Computed values

Q: What does optB88-vdW give for chalcopyrite ZnGeP$_{2}$ (space group I$\bar{4}$2d) (uniaxial [001] strain of +1%)?
A: The volume is 21 Å³ per atom.
Experimentally, unstrained ZnGeP2 (I-42d) has a volume of 20.05 Å³/atom (diffraction).

Task: estimate the PET-OMat-S (machine-learned potential) result for NbCoAl (space group Amm2) (uniaxial [010] strain of +0.5%).
Answer: volume 14 Å³ per atom

Task: estimate the PET-MAD-S 1.6 (machine-learned potential) result for GaP (space group I$\bar{4}$m2).
Answer: volume 17 Å³ per atom
Experimentally, GaP (F-43m) has a volume of 20.24 Å³/atom (diffraction).

Q: What does vdW-DF give for CrNbCN (space group R3m) (remark: doubtful)?
A: The density of states within about 0.2 eV of the Fermi level is 0.245 states/eV per atom and the spin polarisation near the Fermi level is -63.98 %.

Task: estimate the DFT-PBEsol result for Hf$_{2}$CoNiSi$_{2}$ (space group R3m) (+1% axial strain along [0001] at fixed cross-section).
Answer: calculated band gap 0.0 eV

Q: What does DFT-PBE give for V$_{3}$Pd$_{12}$Ga (space group P$\bar{6}$m2)?
A: The largest spin moment on one atom is 1.170 μB.

Task: estimate the DFT-PBE result for pyrite-type PtBi2 (space group Pa-3) (remark: doubtful: it includes the strain energy of another functional's geometry).
Answer: formation energy -0.2 eV per atom

Q: What does DFT-PBE give for Nb$_{8}$VRu$_{4}$Sn (space group I4/mcm)?
A: The formation energy is -0.1 eV per atom.

Task: estimate the DFT-PBEsol result for Mn$_{2}$PtPd$_{5}$ (space group P4/mmm).
Answer: formation energy -0.2 eV per atom

Q: What does CHGNet 0.3.0 (machine-learned potential) give for Au$_{2}$O$_{3}$ (space group Fdd2) (uniaxial [001] strain of +0.8%)?
A: The volume is 14 Å³ per atom.
As measured, unstrained Au2O3 (Fdd2) has a volume of 12.95 Å³/atom (diffraction).

Task: estimate the PBE+D3(BJ) result for Hf$_{2}$ZrSe$_{6}$ (space group P$\bar{3}$m1) (-3% biaxial strain parallel to (0001), zero out-of-plane strain).
Answer: energy relative to the unstrained cell 19.73 meV/atom and mean in-plane stress, positive in tension -4.346 GPa

Q: What does rev-vdW-DF2 give for GaInAsSb (space group R3m)?
A: The volume is 30 Å³ per atom.

Q: What does DFT-PBEsol give for CaFeSi$_{2}$O$_{6}$ (space group C2/c) (+2% biaxial strain parallel to (100), zero out-of-plane strain)?
A: The largest spin moment on one atom is 3.417 μB, the energy relative to the unstrained cell is 6.728 meV/atom and the mean in-plane stress, positive in tension is 4.702 GPa.

Task: estimate the PBE+D3(BJ) result for ordered In$_{0.25}$Ga$_{0.75}$Te$_{0.25}$Se$_{0.75}$ (space group P3m1) (biaxially strained by -2.4% in the (0001) plane).
Answer: volume 26 Å³ per atom

Task: estimate the DFT-PBE result for β-Cu$_{2}$P$_{2}$O$_{7}$.
Answer: largest spin moment on one atom 0.612 μB

Q: What does rVV10 give for Ga$_{2}$AlBN$_{4}$ (space group Pmm2)?
A: The lowest optical phonon at the zone centre (negative if imaginary) is -271.4 cm⁻¹.